Calculated properties

Ga2Al5P4Sb3 (space group R3m) / DFT (PBEsol) (remark: without LO-TO splitting) / ω_max(Γ) 433 cm-1
InGa2B2Bi5 (space group R3m), on the lattice of InGa2B2Sb5 / PET-MAD-S 1.6 (machine-learned potential) (remark: without LO-TO splitting) / ω_max(Γ) 517 cm-1
Mn2AuGe (space group P4/mmm) / HSE06 hybrid DFT (remark: without LO-TO splitting) / ω_max(Γ) 198 cm-1
BaSrCa2Sb2O (space group I4mm) / r2SCAN meta-GGA (remark: without LO-TO splitting) / ω_max(Γ) 305 cm-1
B2 PdAl / HSEsol (remark: without LO-TO splitting) / ω_max(Γ) 238 cm-1
ordered W0.625Mo0.375 (space group P-4m2) / DFT (PBEsol) (remark: without LO-TO splitting) / ω_max(Γ) 275 cm-1
In3IrAu2 (space group P4/mmm) / DFT (PBEsol) (remark: without LO-TO splitting) / ω_max(Γ) 160 cm-1
ordered Ga0.5Al0.5N (space group Pmmn), +3% shear strain between [010] and [001] / r2SCAN meta-GGA (remark: without LO-TO splitting) / ω_max(Γ) 706 cm-1
silver indium selenide (space group R-3m), -0.75% biaxial strain in the (11-20) plane / DFT (PBEsol) (remark: without LO-TO splitting) / ω_max(Γ) 165 cm-1; vs measured: unstrained AgInSe2 (I-42d): highest zone-centre phonon = 219 cm⁻¹ (single crystal, polarised far-infrared reflectivity at room temperature)
Pb2S3 (space group R-3m) / rVV10 (remark: without LO-TO splitting) / ω_max(Γ) 215 cm-1
Sr2ZnCuAs2 (space group P-6m2) / DFT (PBEsol) (remark: without LO-TO splitting) / ω_max(Γ) 243 cm-1
Sr2ZnO3 (space group Immm) / DFT-LDA (remark: without LO-TO splitting) / ω_max(Γ) 569 cm-1
Ni3Zn3Ga (space group R-3m) / PET-OMat-S (machine-learned potential) (remark: without LO-TO splitting) / ω_max(Γ) 275 cm-1
4H-germanium / PET-OMat-S (machine-learned potential) (remark: without LO-TO splitting) / ω_max(Γ) 277 cm-1; vs measured: Ge (diamond type, Fd-3m): highest zone-centre phonon = 301 cm⁻¹ (Raman scattering)
CsNaPdH2 (space group I4mm), -0.75% biaxial strain in the (001) plane / DFT (PBEsol) (remark: without LO-TO splitting) / ω_max(Γ) 1767 cm-1
Rb4Li2BiSb (space group Amm2) / HSE12 (remark: without LO-TO splitting) / ω_max(Γ) 429 cm-1
tungsten trioxide (space group Im-3) / r2SCAN meta-GGA (remark: without LO-TO splitting) / ω_max(Γ) 1025 cm-1
ditantalum silicide (space group I4/mcm), +3% biaxial strain in the (001) plane, other dimensions held / HSE06 hybrid DFT (remark: without LO-TO splitting) / ω_max(Γ) 426 cm-1
PbLaAuSeTe2 (space group Cmcm), on the lattice of PbLaAgSeTe2 / DFT (PBEsol) (remark: without LO-TO splitting) / ω_max(Γ) 152 cm-1
ZrSn2S2Se4 (space group P-3m1) / r2SCAN+rVV10 (remark: without LO-TO splitting) / ω_max(Γ) 327 cm-1
Ba2CaMgZn2Se6 (space group C2/m) / r2SCAN meta-GGA (remark: without LO-TO splitting) / ω_max(Γ) 254 cm-1
Nb2AlC (space group R-3m) / DFT (PBEsol) (remark: without LO-TO splitting) / ω_max(Γ) 667 cm-1
Cu2ZnGeTe4 (space group I-42m) / r2SCAN meta-GGA (remark: without LO-TO splitting) / ω_max(Γ) 223 cm-1
NiCu (space group Pm-3m) / HISS (remark: without LO-TO splitting) / ω_max(Γ) 265 cm-1